Simulation summary

Compound; Space group; Case; Theory; Remark; Result; lab value
hunchunite (Au2Pb); -; ε_biax = -0.8% in the (001) plane; PET-OMAD-S (machine-learned potential); -; "total energy per atom referenced to zero strain 0.278 meV per atom; mean biaxial stress (tension positive) -0.308 GPa"; -
NaLiTaVO6; R3; ε_biax = -2.4% in the (11-20) plane; LDA; -; electron effective mass m* 1.25 m₀; -
WReSe4; P-6m2; -; rev-vdW-DF2; -; V/N 20.3 Å³ per atom; -
CdHgZn2S4; P3m1; -; LDA; -; electron effective mass m* 0.11 m₀; -
lanthanum oxychloride; P4/nmm; -; GGA-PBEsol; -; formation energy from the elements -3.27 eV/atom; formation enthalpy -1014 kJ/mol (powder, average of published experimental values)
Al5N2Sb2As; C2; on the lattice of Ga5N2Sb2As; GGA-PBEsol; -; "mean nearest-neighbour distance 2.144 Å; d_avg (Al site to first-shell neighbours) 1.980 Å"; -
ordered Mg0.5Zn0.5O; P3m1; -; r²SCAN+D4; -; formation energy from the elements -2.34 eV/atom; -
TaMoSTe3; P3m1; -; rev-vdW-DF2; -; V/N 24.2 Å³ per atom; -
potassium tantalate; R-3; -; PBE0@PBE; -; calculated electronic band gap 7.12 eV; KTaO3 (perovskite, Pm-3m): band gap 3.5 eV (approximate)
NbVN2; Pmm2; ε_biax = -0.8% in the (001) plane; r²SCAN; -; calculated electronic band gap 0.00 eV; -
sodium gallate; Pna21; -; HSE06@PBE; -; calculated lowest direct band-gap energy E_dir 4.629 eV; -
Zr3NbN4; Cmmm; -; GGA-PBE; -; density of states within about 0.2 eV of the Fermi energy 0.378 states/eV per atom; -
Fe2PdNi; P4/mmm; ε_biax = +3% in the (001) plane; GGA-PBEsol; doubtful; total energy per atom referenced to zero strain 18.56 meV per atom; -
ordered PtGe0.25Si0.75; R3m; -; SevenNet-l3i5 (machine-learned potential); without LO-TO splitting; top zone-centre optical mode 329 cm-1; -
Ba4Cu2O3S3; Cm; -; GGA-PBE; -; "a 15.63 Å; b 4.004 Å; lattice parameter c 8.965 Å; ρ_calc 5.095 g/cm³; mean nearest-neighbour distance 2.342 Å; cell angle beta (conventional cell) 107.5 deg"; -
TiSi5N8; I-4; -; PET-MAD-S 1.6+D3(BJ) (machine-learned potential); -; V/N 10.0 Å³ per atom; -
In3GaTe4; -; sheet, +3% biaxial strain in its plane; HSE06@PBE; -; ionization potential 5.57 eV; -
spinel zinc rhodium oxide; -; ε_biax = -1% in the (001) plane; CHGNet 0.3.0 (machine-learned potential); -; V/N 11.5 Å³ per atom; unstrained ZnRh2O4 (Fd-3m): volume 11.12 Å³/atom (diffraction)
W2Mo; P-3m1; ε_biax = -0.75% in the (0001) plane; SCAN; -; calculated electronic band gap 0.00 eV; -
TaWAs2Cl2; P-6m2; pressure: 4 GPa; r²SCAN+D3(BJ); -; density of states within about 0.2 eV of the Fermi energy 0.483 states/eV per atom; -
Co2PdNi; Cmmm; -; revTPSS; -; magnetization M 1.16 Bohr magnetons per atom; -
InAg7O4; C2/m; -; MACE-MPA-0 (machine-learned potential); -; bulk modulus B0 41 GPa; -
beta-Sn3N4; P63/m; -; GGA-PBEsol; -; "a 8.831 Å; lattice parameter c 3.435 Å; ρ_calc 5.899 g/cm³; mean nearest-neighbour distance 2.030 Å; min. N–1NN distance 2.024 Å; maximum distance from N to its first-shell neighbors 2.063 Å"; Sn3N4 (γ, spinel, Fd-3m): density 7.42 g/cm³
silicon diselenide; P3121; ε_biax = +0.5% in the (0001) plane; PET-OMat-S+D3(BJ) (machine-learned potential); -; V/N 24.7 Å³ per atom; unstrained SiSe2 (Ibam): volume 28.25 Å³/atom (diffraction)